DFT results

DFT-PBEsol gives the SrCd$_2$Sb$_2$ (11$\bar{2}$0) surface (P$\bar{3}$m1, no. 164) (4.7 Å thick layer) a conduction band minimum below the vacuum level of 3.17 eV. DFT-PBEsol predicts that the zinc-blende SiGe (1 1 0) surface (slab thickness 9.8 Å, H-passivated) has a conduction band minimum below the vacuum level of 3.49 eV. DFT-PBE gives the CsKBr$_2$ (11$\bar{2}$0) surface (R$\bar{3}$m, no. 166) (7.4 Å thick layer) a conduction band minimum below the vacuum level of 1.70 eV. PBE0@PBE predicts that the MgO (1 1 0) surface (8.9 Å thick layer) has a conduction band minimum below the vacuum level of 1.99 eV. Experimentally, MgO (Fm-3m) has an electron affinity of 1 eV. HSE06@PBE gives the (010) surface of Ga3AlP2As2 (Cm) (8.0 Å film) a conduction band minimum below the vacuum level of 3.79 eV. DFT (LDA) predicts that a 2D form of InSbSeTe$_2$ (R3m, no. 160) (1L) has a conduction band minimum below the vacuum level of 5.04 eV. HSE06@PBE gives the InAlAsP (11$\bar{2}$0) surface (P3m1, no. 156) (6.2 Å thick layer) a conduction band minimum below the vacuum level of 4.08 eV. DFT (LDA) gives a sheet of InGa5Te5Se (Cm) (2 layers) (remark: doubtful) a conduction band minimum below the vacuum level of 4.33 eV. DFT (LDA) gives the (010) surface of HfZrO4 (Pc) (15.1 Å film) a conduction band minimum below the vacuum level of 3.79 eV. DFT-PBEsol predicts that the (110) surface of HgTe (F-43m) (11.8 Å film) has a conduction band minimum below the vacuum level of 4.64 eV. Measurements on HgTe (F-43m) find an electron affinity of 5.5 eV. rev-vdW-DF2 predicts that a 2D form of PbSe (Cmcm, no. 63) (number of layers: 3) has a conduction band minimum below the vacuum level of 3.67 eV. In experiments on PbSe (Fm-3m), the electron affinity is 4.2 eV. DFT-PBE predicts that the layered hexagonal AlN (10$\bar{1}$0) surface (11.5 Å thick layer) has a conduction band minimum below the vacuum level of 2.90 eV. As measured, AlN (wurtzite, P63mc) has an electron affinity of 1.9 eV (298 K). DFT-PBE gives the GaP (1 1 0) surface (11.7 Å thick layer) a conduction band minimum below the vacuum level of 4.12 eV. In experiments on the (110) surface of GaP (F-43m), the electron affinity is 3.74 eV ((110) face, photoemission ionisation energy less the band gap). DFT-PBE predicts that the (11-20) surface of InGa3P4 (P3m1) (4.0 Å film) has a conduction band minimum below the vacuum level of 3.77 eV. DFT-PBEsol predicts that the chalcopyrite CuInSe$_2$ (1 1 0) surface (I$\bar{4}$2d, no. 122) (8.3 Å thick layer) has a conduction band minimum below the vacuum level of 4.49 eV. Experiment gives CuInSe2 (I-42d) an electron affinity of 4.6 eV. DFT-PBEsol predicts that a 2D form of Sb$_2$SeTe$_2$ (remark: doubtful) has a conduction band minimum below the vacuum level of 4.35 eV. PBE+D3(BJ) predicts that a sheet of HfS3 (P21/m) (2 layers) has a conduction band minimum below the vacuum level of 4.84 eV. DFT-r2SCAN gives the Ga$_2$CO (11$\bar{2}$0) surface (R3m, no. 160) (9.9 Å thick layer) a conduction band minimum below the vacuum level of 4.38 eV. LAK predicts that the CaMgTe$_2$ (11$\bar{2}$0) surface (P3m1, no. 156) (9.5 Å thick layer) has a conduction band minimum below the vacuum level of 2.64 eV. HSEsol predicts that the Al$_3$NPAs (11$\bar{2}$0) surface (P3m1, no. 156) (5.5 Å thick layer) has a conduction band minimum below the vacuum level of 4.38 eV. DFT-PBEsol predicts that the GeSi$_5$ (0 1 0) surface (Imm2, no. 44) (slab thickness 17.4 Å, H-passivated) has a conduction band minimum below the vacuum level of 3.80 eV. DFT-PBE gives Pb3SSeTe (11-20) (P3m1, trigonal) (4.3 Å film) a conduction band minimum below the vacuum level of 3.25 eV. DFT-HSE06 gives the Cu$_2$GaAlO$_4$ (11$\bar{2}$0) surface (P$\bar{3}$m1, no. 164) (7.3 Å thick layer) a conduction band minimum below the vacuum level of 3.17 eV. DFT (LDA) predicts that the ferroelectric LiNbO$_3$ (11$\bar{2}$0) surface (10.1 Å thick layer) has a conduction band minimum below the vacuum level of 4.17 eV. As measured, LiNbO3 (R3c) has an electron affinity of 1.5 eV.